Computed values

1. barium titanium niobium oxide (Ba2TiNbO6) in Fm-3m: PBE V/N 14 Å3/atom
2. ordered InSe0.5S0.5 in Pmn2_1: PBEsol V/N 24 Å3/atom
3. Cu4Al intermetallic in R-3m: PBE V/N 13 Å3/atom
4. barium calcium rhenium sulfide (Ba2CaReS6) in I4/m: PBEsol V/N 24 Å3/atom
5. cadmoselite (CdSe): bond-order (force field) V/N 28 Å3/atom; vs expt.: volume 28.05 Å³/atom (diffraction)
6. CuAu-ordered InGaP2 in P-4m2: PBE V/N 24 Å3/atom
7. gamma-P3N5 in Imm2: PBE+D4 V/N 9 Å3/atom; vs expt.: volume 9.25 Å³/atom (diffraction)
8. TaN in P-62m: PBEsol V/N 11 Å3/atom; vs expt.: volume 11.34 Å³/atom (diffraction)
9. SnSSe in P21/m: PBE+D3(BJ) V/N 24 Å3/atom
10. cadmium tin oxide (CdSnO2) in Cm: PBE V/N 20 Å3/atom
11. FeNiHfTiO6 in R3: PBEsol V/N 11 Å3/atom
12. scandium gallium aluminum nitride (ScGa2Al3N6) in C2/m: PBE V/N 9 Å3/atom
13. Sb2Te3 in Pnma: PBE+D3(BJ) V/N 31 Å3/atom; vs expt.: Sb2Te3 (R-3m): volume 31.24 Å³/atom (diffraction)
14. GeSb2Se4 in R3m: rVV10 V/N 27 Å3/atom
15. Si3C in R3m: MACE-MPA-0 (machine-learned potential) V/N 15 Å3/atom
16. Cu3AgBr4 in P-43m: AM05 V/N 24 Å3/atom
17. ordered LiAl0.5Ga0.5O2 in C222_1: MACE-MPA-0 (machine-learned potential) V/N 11 Å3/atom
18. titanium platinum silicide (TiPtSi2) in Pmn2_1: PET-OMAD-S (machine-learned potential) V/N 14 Å3/atom
19. FeCo2 intermetallic in P-3m1: MEAM (force field) V/N 11 Å3/atom
20. RbMg2AsS in I-4m2: PBE V/N 31 Å3/atom
21. indium chloride (InCl) in P2_1/m: r²SCAN V/N 30 Å3/atom; vs expt.: InCl (P213): volume 29.56 Å³/atom (diffraction)
22. CoPd2Ni in Cmmm: PBEsol V/N 13 Å3/atom
23. BAlAsSb in R3m: PBEsol V/N 20 Å3/atom
24. ordered VTa0.5Nb0.5O4 in Imm2: PBEsol V/N 11 Å3/atom